Simulation summary

Li₂HgTe₂ (lithium mercury telluride) (I4/mmm) / PBEsol+D3(BJ) / energy of formation: -0.45 eV per atom
HfZr3O8 (P2/m) / r²SCAN (remark: doubtful) / mean electron mass: 0.87 electron masses
CdCo₃O₄ (cadmium cobalt oxide) (P4̄m2) / PET-OMat-S (machine-learned potential) (remark: not the ground state) / volume: 13.3 Å³ per atom
Li₂ScMnSe₄ (lithium scandium manganese selenide) (P2/m) / PET-OMat-S (machine-learned potential) / energy of formation: -1.16 eV per atom
AsIn₆Sb₅ (P3m1) / GGA-PBEsol (remark: doubtful) / lattice thermal conductivity along the c axis at 300 K: 7.738 W/(m K)
LiAuO₂ (lithium gold oxide) (C2/m) / SevenNet-l3i5+D3(BJ) (machine-learned potential) / energy of formation: -0.85 eV per atom
S₃SeVW (P3m1), (0001) in-plane biaxial strain of +1% / LDA / net moment: 0.10 μB per atom
intermetallic TaTiW₂ (P2/m) / SG4 / volume: 16.2 Å³ per atom
intermetallic Nb₂Au₃ (Immm) / HSE (remark: without LO-TO splitting) / top optical phonon: 200 cm⁻¹
Sc₃In₂GaN₆ (scandium indium gallium nitride) (Amm2) / GGA-PBEsol / energy of formation: -0.93 eV per atom
Fe2GaV (Fm-3m) / GGA-PBEsol / volume: 11.2 Å³ per atom
CaIrRuGe2 (I-4m2) / vdW-DF3-opt1 / density of states within about 0.2 eV of the Fermi level: 0.488 states/eV per atom
molybdenum trisulphide (Imma), (001) in-plane biaxial strain of -1% / HSE / density of states within about 0.2 eV of the Fermi level: 0.558 states/eV per atom / energy relative to the unstrained cell: 2.324 meV/atom / mean in-plane stress, positive in tension: -1.839 GPa
CdBe2S2Se (C222) / HSE / calculated smallest direct gap: 2.667 eV
Fr₂RhF₅ (francium rhodium fluoride) (P4/mmm), (001) in-plane biaxial strain of -3% / GGA-PBEsol / volume: 21.5 Å³ per atom
Nb₂S₂Se₄W (P3m1) / r2SCAN+rVV10+SOC / density of states within about 0.2 eV of the Fermi level: 0.522 states/eV per atom
As4SeS3Cl4 (Cm) / optB88-vdW / mean electron mass: 0.51 electron masses
silver gallium germanium sulfide (I4̄) / HSE / lowest optical phonon at the zone centre (negative if imaginary): 60.13 cm⁻¹
intermetallic Li₂MgIn (Fm3̄m) / GGA-PBEsol / resistivity at 300 K: 9.1 μΩ cm
strontium monotelluride (P6₃/mmc), uniaxially strained by -1.2% along [112̄0] / evGW0@r2SCAN / calculated band gap: 3.21 eV [measured: unstrained SrTe (Fm-3m): smallest direct gap = 3.6 eV (optical spectroscopy)]
Cu3PtNi2 (P3m1) / PET-OMat-S (machine-learned potential) / energy of formation: 0.00 eV per atom
intermetallic Ni₂CuGa (I4̄m2) / GGA-PBEsol / elastic Debye temperature: 392.7 K
Ga5As2Sb3 (R-3m) / r²SCAN / lowest optical phonon at the zone centre (negative if imaginary): 36.92 cm⁻¹
RbKNaAs (P63mc) / LDA / shear modulus (Hill average): 11.42 GPa / Young's modulus (Hill average): 28.69 GPa / elastic constant C11: 38.41 GPa / elastic constant C12: 12.56 GPa / elastic constant C13: 11.08 GPa
HfRhCuAl (F-43m) / r²SCAN / energy of formation: -0.68 eV per atom
ordered Cd₀.₅Zn₀.₅SiSb₀.₅P₁.₅ (P1) / HSE / lattice constant a: 5.669 Å / lattice constant b: 5.753 Å / lattice constant c: 6.685 Å / density: 4.217 g/cm³ / mean distance to the nearest neighbour: 2.348 Å / shortest distance from Si to its first shell of neighbours: 2.263 Å
K₃Ta₂BiO₉ (potassium tantalum bismuth oxide) (P3̄m1), (0001) in-plane biaxial strain of +1.5% / r²SCAN / energy relative to the unstrained cell: 5.980 meV/atom / mean in-plane stress, positive in tension: 4.758 GPa
D019 Ir₃W / r2SCAN+rVV10 (remark: doubtful) / density of states within about 0.2 eV of the Fermi level: 0.595 states/eV per atom
MgAg₂TiS₄ (magnesium silver titanium sulfide) (I4̄) / r²SCAN / volume: 22.7 Å³ per atom
intermetallic CoIn₂ (I4/mcm) / HSE (remark: doubtful) / volume: 19.0 Å³ per atom [measured: CoIn2 (Fddd): volume = 18.46 Å³/atom (diffraction)]
BaNiZnF₆ (barium nickel zinc fluoride) (P312) / HSE / net moment: 0.22 μB per atom
PdZrF₆ (palladium zirconium fluoride) (R3̄) / PBEsol+U+SOC / density of states within about 0.2 eV of the Fermi level: 0.886 states/eV per atom